DFT results

formula, space group, case, functional, calculated band gap [eV], measured
Ga2SSeTe(010) surface, #9, 6.9 Å film, hybrid DFT (HSE06), 1.94, -
Ru4Ni, Immm, -, hybrid DFT (HSE06), 0.00, -
Nb3Te2, #139, "sheet, 2 layers", HSE06+D3(BJ), 0.00, -
PbSbO2I(100) surface, #63, 11.5 Å film, HISS, 2.66, "bulk PbSbO2I (alloy, I4/mmm): band gap 2.48 eV (UV/Vis diffuse reflectance)"